Simulation summary

MgFe3AlZrO9 (P3c1)
functional: DFT (r2SCAN)
volume: 10.6 Å³ per atom

La4O5 (R-3m)
functional: DFT (r2SCAN)
volume: 19.1 Å³ per atom

Fe2Ga2Te5 (P-4)
functional: r²SCAN+rVV10
volume: 28.4 Å³ per atom

V3GeH (P42/mmc)
functional: DFT (r2SCAN)
volume: 11.1 Å³ per atom

CdGa2O2 (Pbca)
functional: DFT (r2SCAN)
volume: 17.5 Å³ per atom

CrZn2 (#194)
functional: DFT (r2SCAN)
volume: 14.2 Å³ per atom

CaRu2Se5 (Cmc21)
functional: DFT (r2SCAN)
volume: 20.2 Å³ per atom

Sc4Mg3Ag3 (#11)
functional: DFT (r2SCAN)
volume: 20.8 Å³ per atom

Co3Si (#63)
functional: DFT-PBEsol
volume: 10.3 Å³ per atom

Y2Cr3Sn5 (#74)
functional: DFT (r2SCAN)
volume: 22.6 Å³ per atom

chromium(III) oxide (#182)
functional: r²SCAN+U
volume: 9.7 Å³ per atom
expt.: Cr2O3 (R-3c): volume 9.66 Å³/atom (diffraction)

ZrTaV2Se6 (#2)
functional: r²SCAN+rVV10
volume: 20.8 Å³ per atom